formula & symmetry & system & method & remark & highest phonon wavenumber at q = 0 (without LO–TO splitting) [1/cm] & measured \\
\hline
La2YCd & P4/mmm & - & PET-OMAD-S (machine-learned potential) & without LO-TO splitting & 127 & - \\
Ag2Sc2S3Se & C2 & - & PET-MAD-S 1.6 (machine-learned potential) & without LO-TO splitting & 344 & - \\
Li2BaMg2Ga2 & #166 & - & DFT (PBEsol) & without LO-TO splitting & 361 & - \\
Sr2SnO4 & #64 & - & rigid-ion Morse (force field) & without LO-TO splitting & 870 & - \\
Hf2As & I4/mmm & - & DFT (PBEsol) & without LO-TO splitting & 172 & - \\
SiGe & #156 & +3% biaxial strain in the (0001) plane & DFT (PBEsol) & without LO-TO splitting & 392 & Si0.5Ge0.5 (diamond-type random alloy, Fd-3m): highest zone-centre phonon 490 cm⁻¹ (film, 300 K, Raman scattering) \\
Mg2PN3 & Cmc21 & - & r2SCAN+D3(BJ) & without LO-TO splitting & 1014 & - \\
YCo2P2 & #139 & -2.4% biaxial strain in the (100) plane & DFT (PBEsol) & without LO-TO splitting & 445 & - \\
W2SeS2Te & Cm & +1% uniaxial strain along [001], other dimensions held & r2SCAN+rVV10 & without LO-TO splitting & 414 & - \\
ZrNb2CN2 & #139 & - & MACE-MPA-0 (machine-learned potential) & without LO-TO splitting & 544 & - \\
GeSi5 & #119 & -1% uniaxial strain along [110] & r2SCAN meta-GGA & without LO-TO splitting & 507 & - \\
F & #166 & at 6 GPa & BLYP+D3 & doubtful: the pseudopotential, basis or grid may have caused an error; without LO-TO splitting & 897 & - \\
SnTaF6 & #225 & - & r2SCAN meta-GGA & without LO-TO splitting & 493 & - \\
Na2KPS4 & #121 & - & PET-OMat-S (machine-learned potential) & without LO-TO splitting & 516 & - \\
Cs2Li2Cd2Te3Se & #5 & - & r2SCAN meta-GGA & without LO-TO splitting & 303 & - \\
Hf3Sb & #223 & on the lattice of Ti3Sb & HSE06 hybrid DFT & without LO-TO splitting & 228 & - \\
SrSc2ZrO6 & P-3m1 & - & PET-OMAD-S (machine-learned potential) & without LO-TO splitting & 813 & - \\
bronze-phase TiO2 & - & +0.5% uniaxial strain along [001] & DFT (PBEsol) & without LO-TO splitting & 832 & TiO2 (C2/m): highest zone-centre phonon 857 cm⁻¹ (nanostructure, Raman spectroscopy) \\
K2HfCl4Br2 & #87 & on the lattice of Rb2HfCl4Br2 & r2SCAN+D3(BJ)-ATM & without LO-TO splitting & 311 & - \\
HfGe2SiO8 & #119 & - & DFT (PBEsol) & without LO-TO splitting & 960 & - \\
Pd5Ag & #123 & - & HSE06 hybrid DFT & without LO-TO splitting & 203 & - \\
ZnBiCl & #63 & - & rVV10 & without LO-TO splitting & 202 & - \\
Rb2AgInCl6 & Fm-3m & on the lattice of Rb2AgGaCl6 & r2SCAN meta-GGA & without LO-TO splitting & 335 & - \\
HRhS2 & #31 & +1% biaxial strain in the (010) plane & BEEF-vdW & without LO-TO splitting & 2585 & - \\
K2LiScI2Br4 & #87 & - & r2SCAN meta-GGA & without LO-TO splitting & 255 & - \\
RuRhP & #216 & - & SevenNet-l3i5 (machine-learned potential) & without LO-TO splitting & 226 & - \\
Mg4CdZnO6 & #164 & - & SevenNet-0+D3(BJ) (machine-learned potential) & without LO-TO splitting & 605 & - \\
NaK2OCl & #127 & - & DFT (PBEsol) & without LO-TO splitting & 440 & - \\
WPt & Amm2 & - & MACE-MPA-0 (machine-learned potential) & without LO-TO splitting & 130 & - \\
Sc3In2N5 & #12 & - & PET-MAD-S 1.6 (machine-learned potential) & without LO-TO splitting & 615 & - \\
ScGaN2 & #12 & - & DFT (PBEsol) & without LO-TO splitting & 663 & - \\
Na2HgSiS4 & #121 & - & PET-OMat-S (machine-learned potential) & without LO-TO splitting & 504 & - \\